DFT results

We ran r²SCAN on Ti4Cu3LaO12 in No. 204 and found that its mass density is 5.70 g/cm^3, its energy above the lowest-energy combination of other phases is 28 meV/atom, its cohesive energy (E_coh) is 6.09 eV/atom and its N(EF) is 0.28 per eV per atom. When the (0001) surface plane of Zr7Y2O2N8 in No. 166 is calculated with r²SCAN, the WF is 5.36 eV. When lithium tantalate (LiTaO3) in No. 62 is calculated with r²SCAN, the modulus of rigidity is 77 GPa and the Young's modulus E is 179 GPa. In experiments on LiTaO3 (R3c), the Young's modulus is 200 GPa (approximate value). In experiments on LiTaO3 (trigonal, R3c), the shear modulus is 92.02 GPa (298 K, Hill average of measured adiabatic single-crystal elastic constants). We ran r2SCAN+rVV10 on Sn2Mg6NaK2RbO12 in No. 12 and found that its mass density is 4.52 g/cm^3, its energy above the lowest-energy combination of other phases is 71 meV/atom and its cohesive energy (E_coh) is 4.71 eV/atom. When berlinite (AlPO4) in P3121 is calculated with r2SCAN+rVV10, the enthalpy of formation is -2.90 eV/atom. Experiment gives it a formation enthalpy of -1734 kJ/mol (298.15 K, HF solution calorimetry of Juza et al.). When CdS2O6F2 in P-3 is calculated with r2SCAN+D4, the enthalpy of formation is -1.65 eV/atom. We ran r²SCAN on the (011) surface of YCu3S3 in Pnma and found that its surface formation energy is 0.46 J m-2. When chalcopyrite copper aluminum diselenide is calculated with r2SCAN+rVV10, the modulus of rigidity is 31 GPa and the Young's modulus E is 82 GPa.